Al2CuRhFe2Ti2 [P-4m2] by PET-OMat-S (machine-learned potential) → elastic constant C44 98.08 GPa, Poisson's ratio (Hill average) 0.278, longitudinal speed of sound in a polycrystal 6.468 km/s, transverse speed of sound in a polycrystal 3.584 km/s, elastic Debye temperature 503.8 K
Sr8Ir4CoPd3 [R3m] by SevenNet-0 (machine-learned potential) → lowest optical phonon at the zone centre (negative if imaginary) 28.12 cm⁻¹
SnPbS3 [P4/mbm] by MACE-MPA-0 (machine-learned potential) → formation energy -0.3 eV per atom
BaGeAs2O8 [C2/m], under biaxial strain of +1.6% in the (001) plane by r²SCAN → onset of strong absorption (10 per μm) 5.009 eV, reflectance at 589 nm 8.637 %, refractive index at 589 nm 1.832, extinction coefficient at 589 nm 0.000, refractive index at 193 nm 2.096, extinction coefficient at 193 nm 0.461
NaUO4 [R-3m], +3.6% biaxial strain in the (0001) plane by GGA-PBEsol → volume 14 Å³ per atom [measured: unstrained NaUO4 (R-3m): volume = 13.28 Å³/atom (diffraction)]
Ir3NiMn4 [I4/mmm] by rMS-RPBEl → density of states within about 0.2 eV of the Fermi level 0.639 states/eV per atom, spin polarisation near the Fermi level 63.22 %, largest spin moment on one atom 3.605 μB
MgTa3N [Cmcm] by GGA-PBEsol → bulk modulus 184 GPa
urea (CH4N2O), pressure: 1 GPa by HSE06+D3 → change in volume -4.816 %
ULiO3 [R-3c] by HSE → formation energy -3.3 eV per atom [measured: ULiO3 (R3c): formation enthalpy = -1522.3 kJ/mol, or -3.1555 eV/atom (298.15 K)]
In5BP3Sb3 [P3m1] by WC (remark: doubtful: it includes the strain energy of another functional's geometry) → formation energy 0.0 eV per atom
ordered Hg0.25Cd0.75S0.875Se0.125 [P3m1], +2% biaxial strain parallel to (11-20), zero out-of-plane strain by GGA-PBEsol → energy relative to the unstrained cell 7.874 meV/atom, mean in-plane stress, positive in tension 2.418 GPa
ScSb5Te9 [P3m1] by rVV10 → volume 34 Å³ per atom
Zr5Se4 [I4/m], +1% [110] uniaxial strain by PET-MAD-S 1.6 (machine-learned potential) → volume 23 Å³ per atom
SrSbAsO6 [P312] by TASK (remark: doubtful) → hole mass (harmonic mean over directions) 4.874 m_e
SnIn4Se4 [Pa-3] by HSE → lattice constant a 12.94 Å, density 5.484 g/cm³, mean distance to the nearest neighbour 2.653 Å [measured: a = 12.69 Å]
CoRu3TaTi3 [P4mm] by GGA-PBEsol → density of states within about 0.2 eV of the Fermi level 0.574 states/eV per atom, spin polarisation near the Fermi level 17.13 %, largest spin moment on one atom 1.131 μB, magnetocrystalline anisotropy (positive for an easy axis) -0.022 meV/atom, magnetocrystalline anisotropy per volume (positive for an easy axis) -0.250 MJ/m³, orbital moment of the most magnetic element 0.077 μB
r-boron nitride [R3m], pressure: 3 GPa by rVV10 → computed smallest direct gap 4.685 eV [measured: BN (hexagonal (h-BN), P63/mmc): smallest direct gap = 6.4 eV (film, 300 K, photocurrent spectroscopy)]
Cd2SnS2Se [I4mm] by vdW-DF3-opt2 (remark: doubtful: it includes the strain energy of another functional's geometry) → formation energy -0.6 eV per atom
InSH [Pm], -2% [001] uniaxial strain by r2SCAN+D3(BJ) → mean electron effective mass 0.34 electron masses
ordered In0.75Ga0.25As [I4/mmm], pressure: 1 GPa by MN15-L → density of states within about 0.2 eV of the Fermi level 0.539 states/eV per atom
CsRb3Cd4O2Se4 [P1] by r²SCAN → volume 28 Å³ per atom
LaTiAl2O6 [P4/mmm] by GGA-PBEsol → volume 10 Å³ per atom
Sn2TaS4Se2 [P3m1] by rev-vdW-DF2 → density 5.641 g/cm³, mean distance to the nearest neighbour 2.622 Å, lattice constant a 3.550 Å, lattice constant c 19.00 Å, mean distance from the Sn site to its 6 nearest neighbours 2.617 Å
AlCu2Eu [R-3m] by optB88-vdW+U → volume 21 Å³ per atom